DFT results

compound; space group; case; theory; remark; result; measured
Cd2SnSiAs4; I-4; -; r²SCAN+rVV10; -; net moment 0.00 μB per atom; -
cobalt(110) surface; Im-3m; -; RPBE; -; surface energy 1.99 J/m²; Co (phase not stated): mean surface energy = 1.95 J/m² (at melting point)
Eu2Zn2As3(20-3) surface; C2/m; -; r²SCAN+rVV10; -; work function 3.65 eV; -
Hg7Cd8RuSe8S8; P1; -; r²SCAN+rVV10; -; "largest atomic moment 1.29 μB; magnetisation 0.00 T"; -
Ni13Ga9(021) surface; C2/m; no spin; r2SCAN; -; surface energy 1.87 J/m²; -
Mg2CdSe3(100) surface; Cmc21; -; r²SCAN+rVV10; -; surface energy 0.53 J/m²; -
YSc2Mg2; Cmcm; -; r2SCAN; -; volume 25.4 Å³ per atom; -
CaCoO2; Cmcm; -; r2SCAN; the magnetic order is undecided; "largest atomic moment 0.74 μB; magnetisation 0.00 T; lead of parallel spins over the best other order -1 meV per magnetic atom"; -
Hf5TaGe4; P4/m; -; r2SCAN; -; energy of formation -0.73 eV per atom; -
CaF2-type cobalt disilicide; -; -; r2SCAN; -; "shear modulus 80 GPa; Young's modulus 211 GPa"; Young's modulus = 160 GPa
CuZn2GaS4; I-42m; -; DD-r²SCANH with spin-orbit coupling; -; calculated band gap 2.92 eV; -
Cs8Cu16IrV7Se32; P1; -; r²SCAN+rVV10; -; "shear modulus 9 GPa; Young's modulus 24 GPa"; -
IrGa3; P42/mnm; -; r²SCANh; -; calculated band gap 0.41 eV; -
tetracalcium trialuminate; I-43m; -; r²SCAN+rVV10; -; energy of formation -3.31 eV per atom; -
TaWB; Cmcm; -; r2SCAN; -; "density 16.12 g/cm³; energy above competing phases 204 meV/atom; cohesive energy 7.78 eV/atom; states at Fermi level 0.22 per eV per atom"; -
calcium tungsten oxide; P2/c; -; r2SCAN; -; "density 6.27 g/cm³; energy above competing phases 33 meV/atom; cohesive energy 6.41 eV/atom"; CaWO4 (scheelite, I41/a): density = 6.06 g/cm³ (298 K)
HfMnSi; Pnma; -; r2SCAN; -; "largest atomic moment 3.05 μB; magnetisation 0.00 T; size of the spin polarisation at Fermi level 0.00 %; lead of parallel spins over the best other order -64 meV per magnetic atom"; -
D0a TaNi3; -; -; r2SCAN; -; "shear modulus 90 GPa; Young's modulus 241 GPa"; -
TmMnGe; Pnma; -; r2SCAN; -; energy of formation -0.71 eV per atom; -
VWAsP(101) surface; Pmn21; -; PET-MAD, on structures that it relaxed and DFT didn't; on the As side of (101), O next to V and W, H to As and V; "barrier to splitting adsorbed H2O by a learned potential, which relaxed the structures 0.65 eV; transition-state energy for splitting H2O by a learned potential, which relaxed the structures -0.215 eV"; -
Sc2OsRh; Fm-3m; -; r2SCAN; -; "shear modulus 75 GPa; Young's modulus 195 GPa"; -
LuScO2I2; C2/m; -; the RPA on parting layers (on PBEsol's orbitals, with r²SCAN+rVV10's spacing and relaxation); -; exfoliation energy by the RPA 8.5 meV/Å²; -
Zr8O2N; P-3m1; -; r2SCAN; -; "elongation of the equilibrium shape 1; flatness of the equilibrium shape 1.04; share of the equilibrium shape on its main form of face 40 %; mean surface energy of the equilibrium shape 1.55 J/m²; formation energy of a 5 nm particle -1.158 eV per atom; sphericity of the equilibrium shape 0.93"; -
Cr2TeO6; P42/mnm; -; r²SCAN+U+rVV10; -; volume 10.4 Å³ per atom; volume = 10.35 Å³/atom (diffraction)
La3Ni2B2N3; I4/mmm; compare: mixture; BEEF-vdW; -; "formation energy in BEEF-vdW -1.006 eV per atom; spread of the formation energy over BEEF-vdW's ensemble 0.135 eV per atom; spread of the energy above the mixture of its competing phases 14 meV per atom; share of the ensemble in which it lies below the mixture of its competing phases 26 %"; -
Lu11Y12TaO26(O2)11(010) surface; P1; -; r2SCAN; -; surface energy 1.20 J/m²; -
Y2NiIr3(10-17) surface; R-3m; no spin; r2SCAN; -; work function 3.41 eV; -
AuGeSe; Pbcn; -; r²SCAN+D4; -; net moment 0.00 μB per atom; -
Mg3V4(PO4)6; P-1; Vac_V× defect; r²SCAN+U; -; change of the net moment by a vacancy 1 μB; -
Cd3Te2S; Imm2; -; r²SCAN+rVV10; -; bulk modulus 48 GPa; -
rock-salt tin monotelluride; Fm-3m; -; r²SCAN+rVV10; -; "density 6.46 g/cm³; cohesive energy 3.27 eV/atom; states at Fermi level 0.002 per eV per atom"; density = 6.5 g/cm³, cohesive energy = 568 kJ/mol (heats of formation)
SrCa3O4; Pm-3m; -; HSE06; -; net moment 0.00 μB per atom; -